When Si3N4 (P31c) is measured, the optical gap is 5.6 eV (powder, diffuse reflectance edge). PBE+D3(BJ) predicts that α-Si3N4 in P31c has a calculated E<sub>g</sub> of 4.71 eV.
In experiments on MgZn2O3 (alloy, P63mc), the band gap is 3.99 eV (film, optical transmission). HSE06@PBE predicts that MgZn2O3 in P3m1 (+1.5% biaxial strain in the (0001) plane) has a calculated E<sub>g</sub> of 3.00 eV.
GGA-PBEsol gives Si5C3 in P-43m (at 2 GPa) a calculated E<sub>g</sub> of 0.00 eV.
HSE predicts that LuO<sub>6</sub>Y<sub>3</sub> in R3 (under biaxial strain of +3.6% in the (0001) plane) has a calculated E<sub>g</sub> of 5.31 eV.
Experimentally, ZnS (P63mc) has a band gap of 3.85 eV (4H). B3PW91 gives 4H-zinc monosulfide (initialized in the P63mc phase) a calculated E<sub>g</sub> of 3.40 eV.
LDA gives MoSeTe<sub>3</sub>W in P3m1 a calculated E<sub>g</sub> of 0.61 eV.
HSE06@PBE gives cadmium dolomite (C<sub>2</sub>CdMgO<sub>6</sub>) (+5.4% [1-100]/[0001] shear strain) a calculated E<sub>g</sub> of 5.33 eV.
GGA-PBEsol predicts that CsLiO<sub>6</sub>Ta<sub>2</sub> in Fm-3m has a calculated E<sub>g</sub> of 2.04 eV.
HSE06@PBE gives Ba3MgNb2O9 in P-3m1 (at 7.5 GPa) a calculated E<sub>g</sub> of 4.74 eV.
LAK predicts that Pb<sub>3</sub>Si in R3m (constrained to the Sn<sub>3</sub>Si lattice) has a calculated E<sub>g</sub> of 0.00 eV.
HSE gives Al<sub>2</sub>B<sub>2</sub>N<sub>3</sub>Sb in P-6m2 a calculated E<sub>g</sub> of 0.00 eV.
In experiments on ZnTe (cubic, F-43m), the band gap is 2.2 eV (298 K). HSE06@PBE gives ZnTe (zinc telluride) in P6<sub>3</sub>mc a calculated E<sub>g</sub> of 2.26 eV.
LDA gives Na<sub>4</sub>O<sub>3</sub>Sn in Cc (under biaxial strain of -2.4% in the (100) plane) a calculated E<sub>g</sub> of 1.85 eV.
SCAN gives H<sub>2</sub>Mg<sub>2</sub>O<sub>5</sub>Si in Imm2 (under biaxial strain of +1% in the (001) plane) a calculated E<sub>g</sub> of 4.94 eV.
GGA-PBEsol predicts that CdFeO<sub>4</sub>Sr<sub>2</sub> in I4/mmm (under biaxial strain of -0.8% in the (100) plane) has a calculated E<sub>g</sub> of 0.00 eV.
optB86b-vdW gives a 2D form of Cl<sub>6</sub>FeTi (remark: doubtful: so small a gap may close between the k-points) a calculated E<sub>g</sub> of 0.06 eV.
PBEsol+D3(BJ) gives AlHS<sub>2</sub> in Pnma a calculated E<sub>g</sub> of 2.83 eV.
As measured, AlSb (F-43m) has a band gap of 1.58 eV (zincblende, 300 K). HSE06+SOC gives AlSb (aluminium antimonide) a calculated E<sub>g</sub> of 1.59 eV.
r²SCAN gives CHfNNb in R3m (+1.5% strain applied along the [1-100] axis) a calculated E<sub>g</sub> of 0.00 eV.
HSE03 predicts that Se<sub>5</sub>TaV in Pm (under biaxial strain of +2% in the (001) plane) has a calculated E<sub>g</sub> of 0.64 eV.
r2SCAN+D3(BJ) gives BiGaTe<sub>4</sub> in P2/m a calculated E<sub>g</sub> of 0.00 eV.
r²SCAN predicts that As<sub>2</sub>Cd<sub>2</sub>ScTa in F222 has a calculated E<sub>g</sub> of 0.00 eV.
PBE0 predicts that ZrSiC2 in P63mc has a calculated E<sub>g</sub> of 2.23 eV.
HSE06@PBE predicts that PbCd2F6 in I4/mmm (+1.5% biaxial strain in the (001) plane) has a calculated E<sub>g</sub> of 3.92 eV.
PBE+rVV10L predicts that La<sub>2</sub>LiO<sub>6</sub>Ru in P2<sub>1</sub>/c (-2.25% biaxial strain parallel to (010), zero out-of-plane strain) has a calculated E<sub>g</sub> of 0.25 eV.
HSE06@PBE predicts that GeRb<sub>2</sub>S<sub>3</sub> in C2/m (+4.5% biaxial strain parallel to (001), zero out-of-plane strain) has a calculated E<sub>g</sub> of 3.38 eV.
GGA-PBEsol predicts that Hf<sub>2</sub>KLaO<sub>6</sub> in I-42m has a calculated E<sub>g</sub> of 4.06 eV.
GGA-PBEsol gives Co<sub>5</sub>Y in P6/mmm (+2.25% biaxial strain parallel to (0001), zero out-of-plane strain) a calculated E<sub>g</sub> of 0.00 eV.
rSCAN gives BiGa<sub>2</sub>InO<sub>6</sub> in P-3m1 a calculated E<sub>g</sub> of 1.23 eV.
LDA predicts that CNNbTa in Pm has a calculated E<sub>g</sub> of 0.00 eV.
When In0.5Ga1.5O3 (alloy, monoclinic beta-Ga2O3 type (dominant), C2/m) is measured, the band gap is 4.55 eV (film). HSE06@PBE gives Ga<sub>3</sub>InO<sub>6</sub> in Cm (under biaxial strain of +4.5% in the (010) plane) a calculated E<sub>g</sub> of 2.72 eV.
rev-vdW-DF2 gives Se<sub>2</sub>TaTe<sub>2</sub>W in P3m1 (at a pressure of 2 GPa) a calculated E<sub>g</sub> of 0.00 eV.